Crystal  Space group  Case  Theory  Remark  Result  measured
zinc selenide(110) surface  -  11.9 Å film  PBE+D3  -  electron affinity 3.98 eV  electron affinity = 4.12 eV ((110) face, photoemission ionisation energy minus band gap)
MoTiSi$_{4}$  P2/c  -  LAK  -  density of electronic states g(E) within roughly 0.4 eV on either side of the Fermi level 0.356 states/eV per atom  -
RhCo3Si4  R3  Ir substituting for Rh, under +1.6% of biaxial strain in the (0001) plane ({111} on the underlying cubic axes), 1 in 4  DFT (PBEsol)  doubtful: it includes the strain energy of another functional's geometry  substitution energy 0.28 eV  -
CoLiO4  Cmmm  -  DFT (PBEsol)  -  density of electronic states g(E) within roughly 0.4 eV on either side of the Fermi level 0.983 states/eV per atom; near-E$_{F}$ spin polarization 14.84 %; maximum atom-resolved spin moment 0.293 μ_B  -